PW91 predicts that MgO₂Zn (P3m1, trigonal) has a calculated energy band gap of 1.60 eV. When MgO2Zn (alloy, P63mc) is measured, the band gap is 4.5 eV (film).
PET-OMat-S (machine-learned potential) gives BCoFe (Fmmm, orthorhombic) a formation energy per atom of -0.28 eV per atom.
DFT-r2SCAN predicts that spinel CoO₄Rh₂ (+2% biaxial strain in the (001) plane, other dimensions held) (remark: doubtful) has a directional harmonic mean hole mass ⟨1/mh*⟩⁻¹ of 1.464 m_e and an E(ε) − E(0) of 10.67 meV atom⁻¹.
DFT-PBE gives cristobalite-like BO₄P (+0.5% uniaxial strain along [100]) a calculated energy band gap of 7.25 eV.
DFT-PBE predicts that Co₃Fe₂Pt₃ (P4mm, tetragonal) (remark: doubtful: it includes the strain energy of another functional's geometry) has a formation energy per atom of -0.11 eV per atom.
PBE+D3(BJ) gives Ga2SeS (P-6m2) (-0.5% biaxial strain in the (0001) plane) a lowest optical-branch frequency at the BZ center (negative for an imaginary mode) of 21.72 1/cm.
DFT-r2SCAN gives NbRe₂ (P3̄m1, trigonal) a formation energy per atom of 0.11 eV per atom.
RPBE predicts that GaAlP2 (P-4m2) (on the lattice of InAlP2) has a directional harmonic mean hole mass ⟨1/mh*⟩⁻¹ of 0.213 m_e.
PBE0@PBE predicts that MoSeTe (P6̄m2, hexagonal) (+1% biaxial strain in the (0001) plane) has a calculated minimum direct energy gap of 1.785 eV.
DFT-PBE predicts that As₂NdRh₂ (P4/nmm, tetragonal) has a formation energy per atom of -0.92 eV per atom.
DFT-PBEsol gives SnF2 (P42/mnm) an energy per atom referenced to the P212121 structure of 92.29 meV atom⁻¹.
DFT-PBEsol gives Cu₂GaInO₄ (P3̄m1, trigonal) a theoretical density of 6.338 g/cm^3, a mean nearest-neighbor separation of 1.899 angstrom, a unit-cell parameter a of 3.137 angstrom, a lattice parameter c of 11.54 angstrom and a mean bond length between the In site and its 6 nearest neighbours of 2.146 angstrom.
PET-OMAD-S (machine-learned potential) predicts that SnTe₄W (P2/m, monoclinic) has an atomic volume of 28.0 Å3/atom.
DFT-PBE predicts that GeIr₃Ni₃Si₂ (P6̄, hexagonal) has an atomic volume of 12.8 Å3/atom.
PET-MAD-S 1.6 (machine-learned potential) gives N₂NbTa (Imm2, orthorhombic) an atomic volume of 10.8 Å3/atom.
MEAM (force field) predicts that Cu₃Ni₂ (I4/mmm, tetragonal) (+2% uniaxial strain along [110]) has an E(ε) − E(0) of 1.461 meV atom⁻¹ and a uniaxial stress (+ tensile, − compressive) of 2.094 GPa.
DFT-PBE predicts that H4AsF (P63mc) (remark: doubtful) has a directional harmonic mean hole mass ⟨1/mh*⟩⁻¹ of 4.180 m_e.
BLYP predicts that Ge₇Si₅ (Cm, monoclinic) has an atomic volume of 23.9 Å3/atom.
DFT-PBE gives Ge₅Sn₃ (Pm, monoclinic) an atomic volume of 28.7 Å3/atom.
DFT-PBEsol gives FePdNi2 (R3m) (-2% uniaxial strain along [0001]) an atomic volume of 11.7 Å3/atom.
PET-OMat-S (machine-learned potential) gives InN₄Sc₃ (P2₁/m, monoclinic) an atomic volume of 11.9 Å3/atom.
GFN1-xTB (tight binding) predicts that Ge₃Si (P3m1, trigonal) (+5.4% shear strain between [1-100] and [0001]) (remark: without LO-TO splitting) has a highest Γ-point phonon frequency of 329 1/cm.
DFT-r2SCAN gives AgTaW₃ (Cm, monoclinic) (+1% uniaxial strain along [001]) a unit-cell parameter a of 13.32 angstrom, a cell length b of 4.575 angstrom, a lattice parameter c of 2.744 angstrom, a theoretical density of 16.83 g/cm^3, a mean nearest-neighbor separation of 2.733 angstrom and a minimum first-shell distance around Ag of 2.744 angstrom.
DFT-PBE gives a nanosheet of MoSSe (+1.5% uniaxial strain in its plane, at right angles to a shortest lattice vector, other dimensions held) a CBM effective mass of 0.49 m_e.